Sr2MgHgSn2 in P3m1; r²SCAN+rVV10; formation enthalpy: -0.65 eV/atom
CuH (copper(I) hydride) in P6_3mc; derived from the RPA on a second structure type (on r²SCAN's orbitals); abs(E_RPA − E_RPA(rock salt)): 154 meV per atom
Al2CoFe in P4/mmm; DFT-PBEsol; net spin moment: 0.13 μB per atom
CrNaP2S6 in Fdd2, (1 1 3) surface; DFT (r2SCAN) (remark: may be polar); E_surf: 0.43 J/m^2
NdFeTe3 in C2/m; r²SCAN+rVV10 (remark: 4f moments left out); maximum on-site magnetic moment: 3.15 μB; μ0M: 0.00 T; abs(P(EF)): 0.00 %; magnetic energy difference ΔE = E_other − EFM (lowest-energy other order): -159 meV per magnetic atom
Pt3InAs5 in P-3; r²SCAN+rVV10; density ρ: 10.57 g/cm³; energy relative to competing phases: 82 meV per atom; E_coh: 4.55 eV/atom; DOS at the Fermi level: 0.12 per eV per atom
Bi4Cd2Mg3Ca in P2/m; r²SCAN+rVV10; formation enthalpy: -0.37 eV/atom
VMoO5F in P1; hybrid DFT (HSE06); computed minimum vertical gap between the valence and conduction bands: 3.47 eV
HoOCl in R-3m, start: r²SCAN; G0W0 from r²SCAN (remark: 4f levels left out); minimum direct G0W0 band gap (r2SCAN starting point): 7.27 eV; direct QP gap minus fundamental QP gap (G_0W_0 from r2SCAN): 0.30 eV
CuSiO3 (copper metasilicate) in P2_1/c; r²SCAN+U; density ρ: 4.17 g/cm³; energy relative to competing phases: 45 meV per atom
AlPa2C2 in I4/mmm; anisotropic Eliashberg theory in r²SCAN; anisotropic Migdal–Eliashberg critical temperature Tc calculated with r²SCAN: 0.0 K
MoW2MgN6 in Cmcm; DFT (r2SCAN) (remark: the magnetic order is undecided); maximum on-site magnetic moment: 0.14 μB; μ0M: 0.13 T; abs(P(EF)): 21 %; magnetic energy difference ΔE = E_other − EFM (lowest-energy other order): 0.0 meV per magnetic atom
AuNiTe in P2_1/m; r²SCAN+rVV10; formation enthalpy: -0.10 eV/atom
Ni2SiO5 in P-1; r²SCAN+U (remark: the magnetic order is undecided); net spin moment: 0.25 μB per atom
SnSrCs2I6 in P2_1/c; DFT (r2SCAN); energy relative to competing phases: 11 meV per atom; E_coh: 2.88 eV/atom
AlTlPm2Li4 in R-3m, (01-15) surface; DFT (r2SCAN); E_surf: 1.00 J/m^2
RuIr3 in P63/mmc; DFT (r2SCAN); bulk modulus B0: 370 GPa [measured: Ir0.75Ru0.25 (alloy, Fm-3m): bulk modulus = 332 GPa (X-ray diffraction in a diamond anvil cell)]
Mo3AlN5 in Pmc2_1; DFT (r2SCAN); formation enthalpy: -0.74 eV/atom
MgSiO3 post-perovskite in Cmcm; DFT (r2SCAN); shear elastic modulus: 130 GPa; E: 326 GPa [measured: MgSiO3 (perovskite, Pnma): shear modulus = 184.2 GPa (298 K, Voigt-Reuss-Hill average); MgSiO3 (phase not stated): Young's modulus = 90 GPa (ceramic)]
InPbTe in R-3m; HSE06 with spin-orbit coupling; computed VBM–CBM gap: 0.00 eV
Hf(CO3)2 (hafnium carbonate) in P2_1/c; r²SCAN+rVV10; net spin moment: 0.00 μB per atom
NiAs-type cobalt monoantimonide; DFT (r2SCAN); shear elastic modulus: 76 GPa; E: 185 GPa
Sr4Y4P2Se14 in P-1; DFT (r2SCAN); cell volume per atom: 32.4 Å^3/atom
TiGaO3 in Pnnm; r²SCAN+U; net spin moment: 0.00 μB per atom